{"compound": "NbV₅W₄", "space_group": "P4/mmm", "system": "(110) face, t_film = 4.3 Å", "method": "MS-B86bl", "remark": "doubtful: it includes the strain energy of another functional's geometry", "γ_surf [J m-2]": 3.0}
{"compound": "alpha-germanium monoselenide", "lab value": "band gap 1.2 eV (optical)", "method": "HSEsol", "theoretical max. energy gap near E_F [eV]": 1.353, "theoretical E_LUMO − E_HOMO [eV]": 1.353}
{"compound": "Ta₂Fe₃Ni", "space_group": "R3̄m", "method": "r2SCAN meta-GGA", "density of states within about 0.4 eV of the Fermi energy [states/eV per atom]": 0.872, "spin polarisation of the electronic states near the Fermi level [%]": -12.13, "max. atomic spin moment m_s [μ_B]": 1.733}
{"compound": "Mn3Ge", "space_group": "P63/mmc", "system": "Si substituting for Ge, 1 in 6", "method": "DFT (PBEsol)", "density of states within about 0.4 eV of the Fermi energy [states/eV per atom]": 1.218, "spin polarisation of the electronic states near the Fermi level [%]": 39.07, "total spin magnetic moment of the cell [μ_B]": 25.98, "max. atomic spin moment m_s [μ_B]": 1.493}
{"compound": "Mg3ZnAl", "space_group": "C2/m", "method": "DFT (PBEsol)", "cell volume per atom [A^3/atom]": 20}
{"compound": "Ag₄ZnIn₂", "space_group": "C2/m", "system": "(100) face, t_film = 11.9 Å", "method": "HSE06 hybrid DFT", "remark": "doubtful: it includes the strain energy of another functional's geometry", "γ_surf [J m-2]": 0.7}
{"compound": "CdHgSSe", "space_group": "P3m1", "method": "DFT (PBEsol)", "a [Å]": 4.227, "c [Å]": 13.82, "ρ_calc [g cm⁻³]": 6.586, "⟨d_NN⟩ [Å]": 2.561, "smallest interatomic separation [Å]": 2.528}
{"compound": "YAu₂", "space_group": "I4/mmm", "method": "DFT (PBEsol)", "density of states within about 0.2 eV of the Fermi energy [states/eV per atom]": 0.362, "average electron speed at the Fermi level [10⁵ m/s]": 6.446}
{"compound": "Hg₃ZrSe₂Br₆", "space_group": "P2₁/c", "system": "point defect Al_Hg (site 1 of 2), with 16.7% aluminum", "method": "DD-r²SCANH", "theoretical max. energy gap near E_F [eV]": 1.874, "theoretical E_LUMO − E_HOMO [eV]": 1.538, "total spin magnetic moment of the cell [μ_B]": 1, "max. atomic spin moment m_s [μ_B]": 0.715}
{"compound": "SrTiP₂O₈", "space_group": "C2/c", "method": "PBEsol+DMFT", "maximum long-time d-shell magnetic moment in the paramagnetic phase [μ_B]": 0.032, "highest instantaneous on-site magnetic moment of the d electrons [μ_B]": 1.159}
{"compound": "MgAs₂", "space_group": "Pna2₁", "method": "r2SCAN meta-GGA", "direction-averaged hole mass m_h (harmonic mean) [m_e]": 0.873, "Hill-averaged shear modulus G_H [GPa]": 19.78, "polycrystalline Young's modulus (Hill) [GPa]": 52.22, "Hill-averaged Poisson ratio": 0.320, "isotropic aggregate V_P [km s⁻¹]": 4.560, "transverse acoustic velocity v_T in polycrystalline form [km s⁻¹]": 2.347}
{"compound": "FeTa₂S₆", "space_group": "C2/m", "system": "two-dimensional structure, 1 ML", "method": "HSE06 hybrid DFT", "remark": "doubtful: it includes the strain energy of another functional's geometry", "ΔH_f [eV per atom]": -0.9}
{"compound": "Zr2FePt9", "space_group": "P4/mmm", "system": "Hf substituting for Zr, 1 in 4", "method": "r2SCAN meta-GGA", "remark": "not the ground state", "substitutional energy [eV]": -0.1}
{"compound": "L12 VPd₃", "lab value": "VPd3 (I4/mmm): bulk modulus 180.3 GPa (ultrasonic sound velocities at 10 MHz)", "method": "DFT (PBEsol)", "bulk modulus [GPa]": 212}
{"compound": "TaTiMoAl₈Ni", "space_group": "P3m1", "method": "DFT-LDA", "theoretical E_g [eV]": 0.0}
{"compound": "InGa₃N₃As", "space_group": "Cm", "system": "(010) face, t_film = 8.7 Å", "method": "optB88-vdW", "E_vac − E_VBM [eV]": 5.1}
{"compound": "SnPt₂SSe₅", "space_group": "Cm", "method": "r²SCAN+SOC", "remark": "doubtful: it includes the strain energy of another functional's geometry", "ΔH_f [eV per atom]": -0.4}
{"compound": "Li₂TlCl₃", "system": "thin (010)-oriented layer, ~8 Å thick, indexed on the ordered crystal's axes, outermost Tl replaced by Rb", "method": "DFT (PBEsol)", "E_vac − E_VBM [eV]": 5.9}
{"compound": "Sr3Fe2CoO9", "space_group": "P-3m1", "system": "La substituting for Sr (site 1 of 2), 1 in 9", "method": "DFT (PBEsol)", "substitutional energy [eV]": -2.8}
{"compound": "δ′-niobium mononitride", "space_group": "P6₃/mmc", "system": "point defect Si_Nb, 1/18 substitution", "method": "HSE06 hybrid DFT", "substitutional energy [eV]": 4.9}
{"compound": "CsRb₃Cu₂As₂", "space_group": "Pm", "system": "point defect As_Cu⁰, 32-atom cell, μ_i = μ_i(pure element)", "method": "N12", "remark": "doubtful: it includes the strain energy of another functional's geometry", "E_form [eV]": 0.1}
{"compound": "cubic inverse perovskite Ca₃GeO", "lab value": "Ca3GeO (Imma): band gap 0.8 eV (powder, diffuse reflectance)", "method": "MS-PBEl", "theoretical max. energy gap near E_F [eV]": 0.236, "theoretical E_LUMO − E_HOMO [eV]": 0.236}
{"compound": "Ba₃NiO₄", "space_group": "R3̄c", "system": "point defect Ti_Ni, 1/4 substitution", "method": "HSE06 hybrid DFT", "theoretical E_LUMO − E_HOMO [eV]": 1.411, "total spin magnetic moment of the cell [μ_B]": 6, "max. atomic spin moment m_s [μ_B]": 1.532}
{"compound": "Nb₂WSi₆", "space_group": "C222", "method": "DFT-LDA", "density of states within about 0.4 eV of the Fermi energy [states/eV per atom]": 0.309}